* AsP (C2/m, monoclinic): r2SCAN+rVV10 energy of formation 0.0 eV/atom
* ScNi2In (Fm-3m): r2SCAN, from the optical spectrum plasma energy of the free electrons 5.35 eV
* AgCd2NbF6 (R-3, rhombohedral), spin-unpolarized: vdW-DF3-opt2 volume 16 Å³/atom
* NaLiBeF4 (Pnma, orthorhombic), gap: G0W0: the Bethe-Salpeter equation (on r2SCAN's bands, from G0W0's gap) calculated photon energy of the first bright exciton (counted from G0W0's gap) 11.26 eV
* BaHg2 (P6/mmm, hexagonal): r²SCAN phonon-limited resistivity at 300 K 48 μΩ cm
* Ba3Ga3Si2AsO14 (P321, trigonal): r²SCAN density 5.18 g/cm³, energy above competing phases 20 meV/atom, cohesive energy 5.54 eV/atom
* CaBr2 (Pnma): r2SCAN+rVV10 density 4.05 g/cm³, energy above competing phases 57 meV/atom, cohesive energy 3.97 eV/atom; vs observed: CaBr2 (Pnnm): cohesive energy = 3.76 eV per atom (heats of formation); CaBr2 (orthorhombic, Pnnm): density = 3.353 g/cm³ (298 K)
* potassium germanium iodide (KGeI3) (Pna2_1, orthorhombic): r2SCAN+rVV10 volume 39 Å³/atom
* calcium zinc oxysulfide (CaZnOS) (P6_3mc, hexagonal): r²SCAN highest vibration at Γ, without the longitudinal shift 620 cm⁻¹, strongest Raman line between 120 and 400 cm⁻¹ 196 cm⁻¹, scattering efficiency of the strongest Raman line between 120 and 400 cm⁻¹ 30.3 10⁻⁹ per cm and steradian, scattering efficiency of all the Raman lines between 120 and 400 cm⁻¹, longitudinal ones aside 115.5 10⁻⁹ per cm and steradian, share of the strongest Raman line between 120 and 400 cm⁻¹ in the spectrum's area 14 %
* Cs4CdC16 (P-3m1): r²SCAN ratio of the second-greatest to the greatest of the three principal plasma energies 1, redness a* less yellowness b* 37
* L21 GdAg2In: r²SCAN largest atomic moment 7.13 μB, magnetisation 0.00 T, size of the spin polarisation at Fermi level 0.0 %, lead of parallel spins over the best other order -14 meV per magnetic atom
* La(CN2)F (P6_3/mmc, hexagonal): r²SCAN highest vibration at Γ, without the longitudinal shift 2182 cm⁻¹, strongest Raman line between 120 and 400 cm⁻¹ 190 cm⁻¹, scattering efficiency of the strongest Raman line between 120 and 400 cm⁻¹ 1053.3 10⁻⁹ per cm and steradian, scattering efficiency of all the Raman lines between 120 and 400 cm⁻¹, longitudinal ones aside 1095.4 10⁻⁹ per cm and steradian, share of the strongest Raman line between 120 and 400 cm⁻¹ in the spectrum's area 88 %
* AgGa (Pmma, orthorhombic): r²SCAN density 8.61 g/cm³, energy above competing phases 71 meV/atom, cohesive energy 2.79 eV/atom, states at Fermi level 0.28 per eV per atom
* Bi2WO6 (Fmm2): HSE06 energy of formation -1.6 eV/atom; vs observed: Bi2WO6 (Pca21): formation enthalpy = -1441 kJ/mol, or -1.659 eV/atom (oxide-melt solution calorimetry)
* Na3AuO (Pm-3m, cubic): r2SCAN+rVV10 highest vibration at Γ, without the longitudinal shift 391 cm⁻¹, frequency of the strongest infrared line 391 cm⁻¹, share of the strongest infrared line in the strength of all 52 %, strength of the strongest infrared line 859 km/mol per formula unit, strength per volume of all the infrared lines 17.87 km/mol per Å³
* CsLiPb2Te3 (R3m, rhombohedral): r2SCAN+rVV10 energy of formation -0.8 eV/atom